τ-Zr2Co21B6: theory against experiment

### Volume
| source | value | notes |
|---|---|---|
| SevenNet-0 (machine-learned potential) | 10.22 Å³/atom | calculated |
| DFT-r2SCAN | 10.1 Å³/atom | calculated |
| DFT-PBE | 10.16 Å³/atom | calculated |
| measured | 10.26 Å³/atom | diffraction |

### Lattice constant a
| source | value | notes |
|---|---|---|
| DFT-PBE | 10.56 Å | calculated |
| measured | 10.582 Å | Cr23C6 type (tau) |
| measured | 10.597 Å | diffraction |